Simulation summary

| compound | symmetry | case | experiment | theory | remark | result |
|---|---|---|---|---|---|---|
| RbCaH6N3 | C2/c | - | - | PBEsol | - | lattice constant a 7.053 Å; lattice constant b 11.61 Å; lattice constant c 6.604 Å |
| Zn2GeO4 | I41/amd | Bi substituting for Ge, 1 in 4 | - | r2SCAN | - | lattice constant a 6.003 Å; lattice constant c 8.512 Å; mean distance from the doped site to its 4 nearest neighbours 2.106 Å; change in volume per atom 5.532 % |
| C38-type AlMnGe | - | point defect Sb$_\text{Ge}$, 1 in 8 | - | r2SCAN | - | lattice constant a 3.914 Å; lattice constant c 6.009 Å; mean distance from the doped site to its 9 nearest neighbours 2.757 Å; change in volume per atom 3.444 % |
| Zr2Si | I4/mcm | - | a = 6.581, c = 5.372 Å (diffraction) | r2SCAN | - | lattice constant a 6.628 Å; lattice constant c 5.298 Å |
| HgSnS$_2$ | #164 | - | - | r2SCAN | - | lattice constant a 3.657 Å; lattice constant c 9.226 Å; density 5.957 g/cm³; mean distance to the nearest neighbour 2.845 Å; shortest distance between two atoms 2.574 Å |
| B1 MgSe | - | point defect Au$_\text{Mg}$, 1 in 16 | - | r2SCAN | - | lattice constant a 5.480 Å; mean distance from the doped site to its 6 nearest neighbours 2.766 Å; change in volume per atom 0.462 % |
| Cu$_4$Co$_3$ | #166 | point defect Ni$_\text{Cu}$ (next to 6 Co and 6 Cu), 25% Ni | - | r2SCAN | - | lattice constant a 2.476 Å; lattice constant c 43.79 Å; mean distance from the doped site to its 12 nearest neighbours 2.477 Å; change in volume per atom -1.684 % |
| theta-MnN | - | point defect Cu$_\text{Mn}$, 1 in 16 | - | r2SCAN | - | lattice constant a 2.973 Å; lattice constant c 4.145 Å; mean distance from the doped site to its 6 nearest neighbours 2.172 Å; change in volume per atom -0.485 % |
| GaSc$_3$Y$_2$N$_6$ | #12 | point defect Zr$_\text{Sc}$ (site 1 of 2), 8.33% Zr | - | r2SCAN | - | lattice constant a 14.19 Å; lattice constant b 3.273 Å; lattice constant c 6.536 Å; mean distance from the doped site to its 6 nearest neighbours 2.259 Å; change in volume per atom 0.270 % |
| Ba$_2$SeH$_2$ | #164 | - | - | HSE06 | - | lattice constant a 4.586 Å; lattice constant c 7.496 Å; density 4.326 g/cm³; mean distance to the nearest neighbour 2.820 Å; shortest distance between two atoms 2.706 Å |
| ferroelectric LiTaO3 | R3c | Pt substituting for Li, 1 in 8 | - | r2SCAN | - | lattice constant a 5.167 Å; lattice constant c 13.90 Å; mean distance from the doped site to its 6 nearest neighbours 2.351 Å; change in volume per atom 2.296 % |
| Pb4AsSbBr2 | P2/m | S substituting for Br (site 2 of 2), 1 in 8 | - | r2SCAN | - | lattice constant a 7.746 Å; lattice constant b 4.458 Å; lattice constant c 7.835 Å; mean distance from the doped site to its 6 nearest neighbours 3.064 Å; change in volume per atom -1.875 % |
| Ba3Fe2O5Br2 | I213 | - | a = 10.004 Å (diffraction) | r2SCAN | not the ground state | lattice constant a 10.12 Å |
| Ru$_2$NpSi$_2$ | #139 | - | a = 4.136, c = 9.545 Å (diffraction) | PBEsol | - | lattice constant a 4.108 Å; lattice constant c 9.536 Å; density 10.22 g/cm³; mean distance to the nearest neighbour 2.521 Å; shortest distance between two atoms 2.364 Å |
| Bi$_2$BaO$_6$ | #70 | - | - | r2SCAN | - | lattice constant a 7.960 Å; lattice constant b 8.137 Å; lattice constant c 19.29 Å |
| YSc2InN4 | Pmmm | - | - | r2SCAN | - | lattice constant a 3.295 Å; lattice constant b 4.701 Å; lattice constant c 6.518 Å |
| SnZn$_2$La$_5$ | #140 | point defect In$_\text{Zn}$, 1 in 8 | - | r2SCAN | - | lattice constant a 8.645 Å; lattice constant c 13.31 Å; mean distance from the doped site to its 9 nearest neighbours 3.334 Å; change in volume per atom 0.937 % |
| Fe2AlGe | Pm-3m | Ga substituting for Ge (site 1 of 2), 1 in 8 | - | r2SCAN | doubtful: the cells may be in different spin or electronic states, so their differences needn't come from the stated change | lattice constant a 5.710 Å; mean distance from the doped site to its 8 nearest neighbours 2.472 Å; change in volume per atom 1.919 % |
| FePtTe₄ | P2/m, no. 10 | - | - | PBEsol | - | lattice constant a 5.317 Å; lattice constant b 3.860 Å; lattice constant c 6.764 Å; density 9.106 g/cm³; mean distance to the nearest neighbour 2.562 Å; mean distance from Pt to its 6 nearest neighbours 2.682 Å |
| Al$_5$InSb$_6$ | #6 | point defect Sn$_\text{Sb}$ (site 6 of 6), 1 in 12 | - | r2SCAN | - | lattice constant a 7.629 Å; lattice constant b 4.406 Å; lattice constant c 10.87 Å; mean distance from the doped site to its 4 nearest neighbours 2.668 Å; change in volume per atom 0.141 % |
| SnFe$_6$Si | #123 | point defect Sb$_\text{Sn}$, 1 in 4 | - | PBEsol | - | lattice constant a 3.962 Å; lattice constant c 5.972 Å; mean distance from the doped site to its 14 nearest neighbours 2.688 Å; change in volume per atom -0.234 % |
| PtCo$_5$Fe$_2$ | #160 | - | - | PBEsol | - | lattice constant a 2.556 Å; lattice constant c 48.51 Å |
| AuRh$_2$La$_2$ | #65 | - | - | r2SCAN | - | lattice constant a 3.981 Å; lattice constant b 14.97 Å; lattice constant c 3.894 Å; density 9.738 g/cm³; mean distance to the nearest neighbour 2.783 Å; shortest distance between two atoms 2.727 Å |
| Pt5PdGe2Si | Cm | - | - | r2SCAN | - | lattice constant a 6.560 Å; lattice constant b 11.43 Å; lattice constant c 3.614 Å |